compound & space group & system & functional & remark & result & experiment \\
\hline
Heusler Co2GeMn & - & As on the Mn site, 25% As & PBEsol+DMFT & - & largest lasting moment of a d shell in the paramagnet 3.488 μB; largest instantaneous moment of a d shell 3.650 μB & - \\
GaTi3Zn2(101) surface & P4/mmm & 8.1 Å film & r²SCAN & - & mean distance to the nearest neighbour 2.706 Å; distance between the film's outermost nuclei 7.188 Å; shortest distance between two atoms 2.647 Å & - \\
Mo2S8SnV & P3m1 & Sb on the Mo site (site 1 of 2), 1 in 6 & r²SCAN+rVV10 & - & density of states within about 0.4 eV of the Fermi level 0.215 states/eV per atom; spin polarisation near the Fermi level 9.54 %; net spin moment of the cell 3.073 μB; largest spin moment on one atom 1.115 μB & - \\
ScBr3 & R-3 & sheet, 4 layers & r²SCAN+D3(BJ) & - & electron affinity 4.17 eV & - \\
Cu3Sr5 & Fmmm & Zn on the Cu site (8-fold site), 1 in 12 & r²SCAN & - & lattice constant a 11.57 Å; lattice constant b 11.58 Å; lattice constant c 15.90 Å; mean distance from the doped site to its 8 nearest neighbours 3.530 Å; change in volume per atom 0.805 % & - \\
AsS2Sb2 & C2/m & - & rVV10 & - & volume 25.7 Å³/atom & volume = 24.04 Å³/atom (diffraction) \\
Ir9NiV2 & P4/mmm & neutral Ir-site vacancy (site 2 of 4), 48-atom cell & r²SCAN & - & density of states within about 0.4 eV of the Fermi level 0.862 states/eV per atom & - \\
GeTe2Y3 & C2/m & P on the Te site (site 1 of 3), 1 in 12 & r²SCAN & - & substitution energy -0.60 eV & - \\
HgSe2Te2Zn3 & Amm2 & - & PBEsol & - & lattice constant a 4.236 Å; lattice constant b 8.447 Å; lattice constant c 11.93 Å; density 6.300 g/cm³; mean distance to the nearest neighbour 2.536 Å; mean distance from Zn to its 4 nearest neighbours 2.558 Å & - \\
Mg8Hf3ZrPb4 & I4/mmm & - & rev-vdW-DF2 & doubtful: it includes the strain energy of another functional's geometry & energy of mixing from Mg2HfPb and Mg2ZrPb in the P4/mmm structure 0.009 meV/atom & - \\
Au2GeBi2 & P-1 & (001) surface, 9.0 Å film & HLE17 & - & work function 4.64 eV & - \\
La3O6Sc(010) surface & Amm2 & 18.7 Å film & PBEsol & - & calculated band gap 3.03 eV & - \\
C4Hf2Ti3 & C2/m & Si on the C site (next to 1 Hf and 5 Ti), 1 in 12 & PBEsol & - & density of states within about 0.4 eV of the Fermi level 0.309 states/eV per atom & - \\
Ga(110) surface & Cmcm & 15.7 Å film & SOGGA & - & density of states within about 0.4 eV of the Fermi level 0.379 states/eV per atom & - \\
Fe4Ni5 & - & (100) film, about 11 Å thick ({110} on the underlying cubic axes) & HSE06 & - & calculated band gap 0.00 eV & - \\
Sc2Zn(100) surface & I4/mmm & 9.8 Å film & r²SCAN & - & calculated band gap 0.00 eV & - \\
RbNbAsO5Cl & P4/nmm & - & DD-r²SCANH & - & calculated widest gap near the Fermi level 6.699 eV; calculated gap between filled and empty levels 6.699 eV & - \\
Pd2PtAu7Ag & Cm & - & PBEsol & - & calculated band gap 0.00 eV & - \\
CuF6Fr2 & Fm-3m & - & PBEsol & - & spin polarisation near the Fermi level 82.92 %; largest spin moment on one atom 0.498 μB & - \\
Ag3Au3In4Pd3Sn2 & R3 & - & r²SCAN+SOC & - & density of states within about 0.4 eV of the Fermi level 0.310 states/eV per atom & - \\
Co4Pd & R-3m & - & PBEsol & - & transverse speed of sound in a polycrystal 3.284 km/s; elastic Debye temperature 484.6 K & - \\
TaTi5(10-10) surface & P-62m & 8.7 Å film & PBEsol & - & mean distance to the nearest neighbour 2.719 Å; distance between the film's outermost nuclei 7.067 Å; shortest distance between two atoms 2.710 Å & - \\
Ag2TeS & Cmc21 & neutral Ag vacancy (next to 3 Ag, 1 S and 2 Te), 32-atom cell & PBEsol & - & density of states within about 0.4 eV of the Fermi level 0.167 states/eV per atom & - \\
Ga6HfPt & R-3m & Ta on the Hf site, 12.5% Ta & r²SCAN & - & density of states within about 0.4 eV of the Fermi level 0.275 states/eV per atom & - \\
Ag2HgGeSe3Te & Cm & (010) surface, 8.4 Å film & r²SCAN & - & electron affinity 4.40 eV & - \\
TaWMo2 & Imm2 & (010) surface, 9.0 Å film & SevenNet-l3i5 (machine-learned potential) & - & surface energy 2.73 J/m2 & - \\
orthorhombic N2SiZn & Pna2_1 & Mn on the Zn site, 1 in 8 & r²SCAN & - & net spin moment of the cell 5 μB; largest spin moment on one atom 4.120 μB & - \\
Cd2Mg2S5Zn & Cm & - & r²SCAN & - & volume 23.0 Å³/atom & - \\
KMnCO3F & P-6c2 & - & vdW-DF-C09 & not the ground state & calculated widest gap near the Fermi level 1.655 eV; calculated gap between filled and empty levels 1.655 eV & - \\
Au2Sn3(10-11) surface & R-3c & 8.8 Å film & PBEsol & - & work function 4.32 eV & - \\
NiTi2W & Cmmm & - & HSE06 & doubtful: the cells may be in different spin or electronic states, so their differences needn't come from the stated change & density of states within about 0.4 eV of the Fermi level 0.626 states/eV per atom; shear modulus (Hill average) 58.99 GPa; Young's modulus (Hill average) 159.7 GPa & - \\
AuNiPdZn3 & I4/mmm & - & r²SCAN & doubtful: the cell and its end members may not have kept one structure & energy of mixing from NiAu2Zn3 and NiPd2Zn3 in the P4/mmm structure -4.134 meV/atom & - \\